Computed values

Task: estimate the DFT (r2SCAN) result for Te substituting for Sc in delafossite ScCuO2 (R-3m) (1 in 7).
Answer: cell spin magnetic moment 1 Bohr magnetons and largest single-site spin moment (m_max) 0.209 Bohr magnetons

Q: What does vdW-DF2 give for the neutral Pd vacancy (12-fold site) in tetragonal HfPd₅Zn (P4/mmm, No. 123) (28-atom supercell, referenced to the pure elements) (remark: doubtful: it includes the strain energy of another functional's geometry)?
A: The E_f is 0.61 eV.

Q: What does DFT (LDA) give for a (112̄0)-oriented rhombohedral ordered In₀.₂Ga₀.₈As₀.₂Sb₀.₈ surface (R3m, No. 160) (8.6 Å thick film)?
A: The VBM depth below vacuum is 4.76 eV.

Q: What does DFT (r2SCAN) give for a (101̄0)-oriented hexagonal Co₃Pd surface (P6₃/mmc, No. 194) (8.9 Å thick film)?
A: The average nearest-neighbor distance is 2.430 Å, the film thickness measured between the outermost atomic centers is 7.568 Å and the smallest interatomic separation is 2.350 Å.

Q: What does hybrid DFT (HSE06) give for a neutral Co-on-Br antisite defect in monoclinic H₄CoO₂Br₂ (C2/m, No. 12) (27-atom supercell) (remark: doubtful)?
A: The calculated max. energy gap near E_F is 2.160 eV.

Q: What does MACE-MPA-0 (machine-learned potential) give for Sb replacing P (next to 4 In) in tetragonal In₅GaP₄As₂ (P4̄m2, No. 115) (1/8 substitution)?
A: The substitution energy is 0.51 eV.

Task: estimate the hybrid DFT (HSE06) result for a (010) slab of LaCo₂Zn₅ (about 7 Å thick, orientation given in the ordered crystal's axes, with silver in place of the outermost zinc).
Answer: calculated VBM–CBM gap 0.00 eV

Q: What does r2SCAN+rVV10 give for a (001)-oriented monoclinic PbBiO₂F surface (P2₁/m, No. 11) (14.4 Å thick film)?
A: The electron affinity (EA) is 2.17 eV.

Q: What does optB88-vdW give for a (112̄0)-oriented trigonal CaScPt₂Ga₂ surface (P3̄m1, No. 164) (8.7 Å thick film)?
A: The work function is 4.05 eV.

Q: What does DFT (LDA) give for a (110)-oriented tetragonal Sc₂RuSn surface (P4/mmm, No. 123) (9.1 Å thick film) (remark: doubtful: it includes the strain energy of another functional's geometry)?
A: The specific surface energy is 1.64 J m-2.

Task: estimate the DFT-PBEsol result for a (110)-oriented tetragonal CrIr₂Zn surface (P4/mmm, No. 123) (9.6 Å thick film).
Answer: DOS near E_F (about ±0.2 eV) 0.727 states/eV per atom

Q: What does vdW-DF3-opt2 give for cubic AlN (Fm3̄m, No. 225)?
A: The mean atomic volume is 8.4 Å^3/atom.
Experiment gives AlN (P63mc) a volume of 10.43 Å³/atom (diffraction).

Task: estimate the hybrid DFT (HSE06) result for neutral F at an interstitial site in monoclinic SnHfGe₂O₇ (C2, No. 5) (33-atom supercell).
Answer: max. displacement of host atoms 0.669 Å

Q: What does DD-r2SCANH give for monoclinic CsLiGeF₆ (C2, No. 5)?
A: The calculated VBM–CBM gap is 12.25 eV.

Task: estimate the DFT-PBEsol result for a (100)-oriented orthorhombic Ga₃NPSb surface (Imm2, No. 44) (5.5 Å thick film).
Answer: specific surface energy 0.66 J m-2

Task: estimate the HSEsol result for tetragonal NbPd₆Sb (P4/mmm, No. 123).
Answer: mean atomic volume 15.2 Å^3/atom

Task: estimate the PET-OMat-S (machine-learned potential) result for the (001) surface of NbRuP (Pnma) (7.1 Å film).
Answer: specific surface energy 2.40 J m-2

Task: estimate the DFT (r2SCAN) result for Y4CSe2 (Cmmm).
Answer: a 8.026 Å, b-axis lattice constant 11.23 Å, cell parameter along the c axis 3.874 Å, density 4.997 g/cc, average nearest-neighbor distance 2.601 Å and mean interatomic distance between selenium and its 6 nearest neighbouring atoms 2.814 Å

Task: estimate the DFT-PBEsol result for a (010)-oriented orthorhombic NaCNS surface (Pnma, No. 62) (10.0 Å thick film).
Answer: electron affinity (EA) 1.62 eV

Task: estimate the MS-B86bl result for a (101)-oriented tetragonal NbIr₄Al₅ surface (P4/mmm, No. 123) (8.7 Å thick film).
Answer: DOS near E_F (about ±0.2 eV) 0.407 states/eV per atom

Q: What does DFT-PBEsol give for a (112̄0)-oriented hexagonal NbPtGe surface (P6̄m2, No. 187) (8.6 Å thick film)?
A: The work function is 4.80 eV.

Task: estimate the r2SCAN+rVV10 result for Pb replacing In in tetragonal InGa₄BAs₆ (P4̄m2, No. 115) (1/4 substitution).
Answer: substitution energy 1.62 eV

Task: estimate the GAM result for tetragonal CsRbCaCl₄ (I4mm, No. 107) (remark: doubtful: it includes the strain energy of another functional's geometry).
Answer: heat of formation -2.13 eV atom⁻¹

Task: estimate the hybrid DFT (HSE06) result for Sr2Cu7AgAs4 (Pm) (middle pair).
Answer: DOS near E_F (about ±0.4 eV) 0.150 states/eV per atom

Q: What does DFT (LDA) give for a (110)-oriented tetragonal AgCu₉ surface (P4/mmm, No. 123) (3.7 Å thick film) (remark: doubtful)?
A: The DOS near E_F (about ±0.2 eV) is 0.221 states/eV per atom.

Task: estimate the DFT (LDA) result for tetragonal Ta₄IrCo (P4/mcc, No. 124).
Answer: DOS near E_F (about ±0.4 eV) 0.894 states/eV per atom

Q: What does optB88-vdW give for monoclinic ordered Hg₀.₂Zn₀.₄Cd₀.₄S₀.₂Te₀.₈ (C2, No. 5) (remark: doubtful: it includes the strain energy of another functional's geometry)?
A: The mixing energy relative to HgZn₄STe₄ and HgCd₄STe₄ in the I4̄ structure is 0.345 meV per atom.

Q: What does DFT (LDA) give for rhombohedral SrMoF₆ (R3̄, No. 148) (remark: doubtful: it includes the strain energy of another functional's geometry)?
A: The heat of formation is -3.17 eV atom⁻¹.

Q: What does DFT (r2SCAN) give for trigonal Ba₃HfFe₂O₉ (P3̄m1, No. 164)?
A: The a is 5.672 Å and the cell parameter along the c axis is 6.951 Å.

Q: What does hybrid DFT (HSE06) give for Pt substituting for Ni (next to 6 Fe, 4 Mn and 4 Ni) in MnFe3Ni2 (P4mm) (25% Pt)?
A: The DOS near E_F (about ±0.4 eV) is 0.356 states/eV per atom, the degree of spin polarisation around E_F is -36.29 %, the cell spin magnetic moment is 29.29 Bohr magnetons and the largest single-site spin moment (m_max) is 3.797 Bohr magnetons.

Q: What does DFT-PBEsol give for the (101) surface of TaMoN (P4/nmm) (5.7 Å film)?
A: The specific surface energy is 3.55 J m-2.

Q: What does HISS give for a (112̄0)-oriented rhombohedral ordered Cd₀.₂Zn₀.₈S₀.₄Se₀.₆ surface (R3m, No. 160) (4.0 Å thick film)?
A: The calculated minimum direct energy gap is 3.795 eV.